Task: estimate the HSE06 result for Ba4PbTe5 in I4/mmm.
Answer: computed Eg^dir 1.968 eV

Q: What does HSE06 give for Al3As2InSb2 in Amm2?
A: The V/N is 27 Å3/atom.

Task: estimate the BEEF-vdW result for Pt3S8Zr in P-3m1 (lattice fixed to that of Hf3ZrS8).
Answer: frequency of the lowest Γ-point optical mode (negative values denote imaginary frequencies) -103.2 cm⁻¹

Q: What does GGA-PBEsol give for Cd2HgS5Zn2 in R3m?
A: The directionally averaged hole effective mass (harmonic mean) is 0.320 m_e.

Task: estimate the MACE-MPA-0 (machine-learned potential) result for CdGaZr4 in I422 (-2% [110] uniaxial strain).
Answer: V/N 22 Å3/atom

Q: What does r²SCAN give for Cu2InO2ScTe2 in P4mm (external pressure of 15 GPa)?
A: The V/N is 15 Å3/atom.

Q: What does HSE06+D3(BJ) give for 1T-VS2 in P-3m1 (+2.4% uniaxial strain along [11-20], other dimensions held)?
A: The largest local spin magnetic moment μ_spin is 1.144 μ_B, the energy relative to the unstrained structure is 4.996 meV atom⁻¹ and the axial stress under uniaxial loading (tensile positive) is 3.825 GPa.

Q: What does r2SCAN+D3(BJ) give for HOSeY in P21/m?
A: The computed band gap Eg is 2.5 eV.

Task: estimate the HSE06 result for BeCuF4 in P21/c.
Answer: largest local spin magnetic moment μ_spin 0.846 μ_B

Task: estimate the HSE06 result for Al4ScTa2 in I4/mmm.
Answer: frequency of the lowest Γ-point optical mode (negative values denote imaginary frequencies) 135.4 cm⁻¹

Q: What does PET-OMat-S+D3(BJ) (machine-learned potential) give for STe in P1?
A: The V/N is 26 Å3/atom.

Task: estimate the SevenNet-l3i5 (machine-learned potential) result for Zr6PtSb2 in P-62m (+2.4% biaxial strain in the (11-20) plane).
Answer: frequency of the lowest Γ-point optical mode (negative values denote imaginary frequencies) 56.03 cm⁻¹

Q: What does MACE-MPA-0 (machine-learned potential) give for SrZrCo2 in P4/mmm?
A: The formation energy per atom is 0.1 eV/atom.

Q: What does MS0 give for CuNiRuTa in Pmmm (ε_biax = -2.4% in the (001) plane)?
A: The V/N is 13 Å3/atom.

Task: estimate the GGA-PBEsol result for Ba2SeSr2Te7Ti2 in P1 (external pressure of 6 GPa).
Answer: maximum distance from Te to its first-shell neighbors 2.557 Å and ΔV/V -16.02 %

Q: What does rSCAN give for aluminum thiophosphate (AlPS4) in I-4 (ε_biax = +1% in the (001) plane)?
A: The V/N is 23 Å3/atom.
When unstrained AlPS4 (P222) is measured, the volume is 23.99 Å³/atom (diffraction).

Task: estimate the rev-vdW-DF2 result for CaGe2S3SrTe in Pm.
Answer: directionally averaged hole effective mass (harmonic mean) 1.130 m_e

Task: estimate the LAK result for HfO8TiW2 in Imm2 (lattice fixed to that of HfZr2TiO8).
Answer: electronic density of states near the Fermi level (within about 0.4 eV) 0.431 states/eV per atom, spin polarization ratio near the Fermi energy 5.50 % and largest local spin magnetic moment μ_spin 0.701 μ_B

Task: estimate the EAM (force field) result for Ti2ZrMo2 in R-3m.
Answer: C44 46.85 GPa, polycrystalline Poisson's ratio ν (Hill average) 0.326, polycrystalline P-wave velocity 5.641 km/s, transverse elastic wave velocity in the polycrystal 2.869 km/s and elastic Debye temperature θD 368.8 K

Task: estimate the r²SCAN result for AlCuPdZr in F-43m.
Answer: formation energy per atom -0.6 eV/atom

Task: estimate the HSE06 result for InSi2HS in P3m1.
Answer: computed band gap Eg 2.6 eV

Task: estimate the DD-r2SCANH result for GaInP2 in P3m1 (external pressure of 1.5 GPa).
Answer: computed Eg^dir 1.583 eV
In the lab, Ga0.5In0.5P (alloy, F-43m) at ambient pressure shows a band gap of 1.85 eV (direct).

Q: What does r²SCAN give for AlGa2NP2 in I-4m2 (uniaxial [001] strain of +3%, laterally clamped)?
A: The energy relative to the unstrained structure is 7.737 meV atom⁻¹ and the axial stress under uniaxial loading (tensile positive) is 4.794 GPa.

Task: estimate the PET-OMat-S (machine-learned potential) result for Al4CaCuGe2 in R-3m.
Answer: formation energy per atom -0.3 eV/atom

Q: What does r²SCAN give for Be3CdS3Se in R3m?
A: The crystallographic density Dx is 3.736 g cm⁻³, the ⟨dNN⟩ is 2.180 Å, the length of lattice vector a is 3.619 Å, the lattice constant c is 36.99 Å and the average of the 4 shortest interatomic distances from the Cd site is 2.535 Å.

Q: What does evGW0@r2SCAN give for Mg3Ga2O6 in R3m (-1.6% biaxial strain in the (0001) plane)?
A: The computed band gap Eg is 5.1 eV.

Task: estimate the rVV10 result for Co2Ni8PdPt in C2/m.
Answer: electronic density of states near the Fermi level (within about 0.4 eV) 1.400 states/eV per atom, spin polarization ratio near the Fermi energy -64.61 % and largest local spin magnetic moment μ_spin 1.775 μ_B

Q: What does r²SCAN give for At3Cs2K in P-3m1?
A: The static dielectric constant ε0 is 5.

Task: estimate the GGA-PBEsol result for Bi2CaS4 in Cmcm.
Answer: frequency of the lowest Γ-point optical mode (negative values denote imaginary frequencies) -63.23 cm⁻¹

Task: estimate the LDA result for AsIrTe in Pmn21 (ε_biax = +1% in the (100) plane).
Answer: V/N 21 Å3/atom

Task: estimate the SOGGA result for Ba2CaMgSe6Zn2 in C2/m.
Answer: V/N 25 Å3/atom

Task: estimate the MACE-MPA-0 (machine-learned potential) result for BeCd4Te5 in R3m (+2% [0001] uniaxial strain).
Answer: V/N 34 Å3/atom